| formula | symmetry | system | method | remark | result | experiment |
|---|---|---|---|---|---|---|
| Ti4VC2N3 | R3m | - | PET-OMat-S (machine-learned potential) | - | volume 9.7 Å³ per atom | - |
| tetragonal Ba3Al2Se6 | I4/mmm, #139 | - | MACE-MPA-0 (machine-learned potential) | - | lowest optical phonon at the zone centre (negative if imaginary) 35.29 cm⁻¹ | - |
| ZnTa4In5 | P4/mmm | - | HSE | - | computed band gap 0.00 eV | - |
| monoclinic Sr2CaGa2As4 | C2/m, #12 | - | r²SCAN | - | density 4.764 g/cm³; mean distance to the nearest neighbour 2.675 Å; lattice constant a 15.67 Å; lattice constant b 4.114 Å; lattice constant c 7.476 Å; β of the conventional cell 108.9 ° | - |
| rhombohedral Mo3Co2Cu3 | R32, #155 | cell parameters taken from Mo3Rh2Cu3 | MS1 | - | magnetic moment 0.32 μB per atom | - |
| rhombohedral ordered ZnSe0.8Te0.2 | R3m, #160 | - | Stillinger-Weber (force field) | - | bulk modulus 74 GPa | - |
| orthorhombic Hf3Cr2In3 | Immm, #71 | ↑↓↑↓ spin stacking of (001) planes | r²SCAN | doubtful: it includes the strain energy of another functional's geometry | energy relative to the ferromagnetic start 47.96 meV per Cr atom | - |
| rhombohedral Na2Li2CaBi2 | R-3m, #166 | - | HSE | - | electron effective mass 0.07 electron masses | - |
| tetragonal Pb2ZrTiO6 | P4/mmm, #123 | - | TASK | doubtful | hole mass (harmonic mean over directions) 0.532 m_e | - |
| hexagonal Zr3Co2In3 | P-62m, #189 | - | PET-OMat-S (machine-learned potential) | without LO-TO splitting | highest zone-center phonon 209 cm⁻¹ | - |
| cubic Hf7AlN2 | Fm-3m, #225 | - | DFT-LDA | - | bulk modulus 175 GPa | - |
| rhombohedral KNCO | R3m, #160 | - | GGA-PBEsol | - | lowest optical phonon at the zone centre (negative if imaginary) 116.0 cm⁻¹; mean electronic relative permittivity 2.078; long-wavelength refractive index (mean over directions) 1.442; birefringence (extraordinary less ordinary index) 0.232 | - |
| Ni2In-type MnFeGe | - | - | LAK | - | magnetic moment 2.05 μB per atom | - |
| tetragonal Pd2CoIn | P4/mmm, #123 | - | r2SCAN+rVV10 | - | density of states within about 0.2 eV of the Fermi level 0.418 states/eV per atom; mean Fermi velocity 4.627 10⁵ m/s; spin polarisation near the Fermi level -50.42 %; largest spin moment on one atom 1.992 μB | - |
| C14H16Cl2N2O6 | P-1 | -2.4% biaxial strain in the (100) plane | r2SCAN+D3(BJ) | - | longest distance from C to its first shell of neighbours 1.516 Å | - |
| orthorhombic Mn3Ni5 | Cmmm, #65 | -2% uniaxial strain parallel to [010] | MEAM (force field) | doubtful: it relaxed to a cell whose proportions differ from the given one's by over 8% | volume 11.4 Å³ per atom | - |
| WV2CN2 | Fmmm | on the lattice of CrV2CN2 | GGA-PBEsol | - | mean distance to the nearest neighbour 2.022 Å; mean distance from the W site to its 6 nearest neighbours 2.057 Å | - |
| monoclinic ordered GeTe0.5S1.5 | C2, #5 | -1% uniaxial strain parallel to [010] | WC | - | electron effective mass 0.76 electron masses | - |
| tetragonal FeZn2 | I4/mmm, #139 | spiral order, spins rotating in 120° steps | GGA-PBEsol | - | mean distance to the nearest neighbour 2.573 Å | - |
| trigonal TiP2O6F2 | P-3m1, #164 | - | rev-vdW-DF2 | doubtful | electron effective mass 1.39 electron masses | - |
| alpha-PbO2-type SnO2 | Pbcn | +2.4% uniaxial strain along [001] | vdW-DF-C09 | - | computed smallest direct gap 1.067 eV | SnO2 (Pbcn): band gap 3.74 eV (film, optical transmission) |
| BaSrPbF6 | Imm2 | +2% uniaxial strain along [100], other dimensions held | r²SCAN | - | energy relative to the unstrained cell 1.630 meV/atom; uniaxial stress, positive in tension 2.033 GPa | - |
| trigonal Co2Al2Sn | P-3m1, #164 | - | WC | - | density of states within about 0.2 eV of the Fermi level 0.694 states/eV per atom | - |
| monoclinic Sr2MgSn3 | Cm, #8 | - | r²SCAN | - | bulk modulus 37 GPa | - |